DFT results

According to PBE, rhombohedral Mo2Ru3 in R-3m ((10-10) in-plane biaxial strain of -1%) has a strain along the (10-10) plane normal of 0.906 %.
At the PBE level, monoclinic MnVO4 in P2_1/c ((010) in-plane biaxial strain of +0.8%) shows an electronic DOS in a window of about ±0.4 eV centered on the Fermi energy of 0.346 states/eV per atom, a spin polarisation in the vicinity of the Fermi level of 60.24 %, a maximum site-projected spin moment of 2.743 μB, a strain energy Es of 1.156 meV per atom and a mean in-plane stress σ∥ (positive = tensile) of 2.331 GPa.
At the PBE level, Ruddlesden-Popper Ba2PbO4 in I4/mmm (pressurized to 5 GPa) shows a relative change in volume ΔV/V0 of -5.104 %.
According to PBE, trigonal ZrNb3Mo2C3 in P3m1 has an E_form of -0.43 eV/atom.
At the PBE level, orthorhombic Ti2NbVO8 in Pmmm ((001) in-plane biaxial strain of -1.5%) shows an electronic DOS in a window of about ±0.4 eV centered on the Fermi energy of 0.409 states/eV per atom, a spin polarisation in the vicinity of the Fermi level of 57.54 %, a maximum site-projected spin moment of 1.036 μB, a strain energy Es of 8.835 meV per atom and a mean in-plane stress σ∥ (positive = tensile) of -8.709 GPa.
According to PBEsol+D3(BJ), a sheet of Sb2SSeI2 (biaxial strain ε∥ = +3%) has a valence band maximum below the vacuum level of 5.85 eV.
According to PBE, Cu has an electronic DOS in a window of about ±0.2 eV centered on the Fermi energy of 0.304 states/eV per atom, a ⟨vF⟩ of 10.89 10⁵ m/s, a GH of 50.89 GPa, an E_Hill of 136.1 GPa, a C11 of 174.6 GPa and a C12 of 122.2 GPa. As measured, Cu (Fm-3m) has a shear modulus of 46.4 GPa (annealed), a Young's modulus of 129.8 GPa (298 K, OFHC grade), a C11 of 170 GPa (single crystal, 300 K, ultrasonic pulse-echo) and a C12 of 121.4 GPa (single crystal, 300 K).
At the PBEsol level, tetragonal In3GaAl2Sb6 in P-4m2 ((001) in-plane biaxial strain of +2%) shows an average volume per atom of 32.3 Å³ per atom.
According to PBE, tetragonal RuNiSi4 in P4/mmm (remark: doubtful: it includes the strain energy of another functional's geometry) has an E_form of -0.30 eV/atom.
At the HSE03 level, anatase-type SnO2 in I4_1/amd shows a calculated Eg of 3.26 eV. Measurements on SnO2 (P42/mnm) find a band gap of 3.6 eV (300 K, optical).
According to PET-MAD-S 1.6 (machine-learned potential), monoclinic Ti2TaNbN4 in P2/m has a GH of 127.0 GPa, an E_Hill of 328.6 GPa, a Poisson's ratio (Voigt–Reuss–Hill average) of 0.293, an isotropic aggregate VP of 7.045 km/s, a polycrystalline shear wave velocity of 3.808 km/s and a Debye temperature ΘD from the average sound velocity of 585.6 K.
According to PBE, tetragonal VZn2Ge in P4/mmm has an average volume per atom of 14.5 Å³ per atom.
At the HSE06@PBE level, rhombohedral Ge3Si3N8 in R3 (-3.6% (0001) biaxial strain, out-of-plane dimension fixed) shows a calculated Eg of 5.05 eV.
According to r2SCAN+rVV10, NbW3Se8 in P-6m2 (+1% biaxial strain in the (0001) plane) has a strain along the (0001) plane normal of -0.412 %.
According to MACE-MPA-0 (machine-learned potential), lacunar spinel V4AlS8 in F-43m (strained +2.25% in shear between [001] and [110]) has a strain energy Es of 1.320 meV per atom and a shear stress component of 1.075 GPa.
At the PBE level, trigonal InGaSbAs3 in P3m1 shows a density of 5.129 g/cm3, an average distance from each atom to its closest neighbor of 2.628 Å, a cell parameter a of 4.599 Å, a c-axis length of 9.387 Å and a ⟨dNN⟩ (Sb site, 4-fold coordination) of 2.662 Å.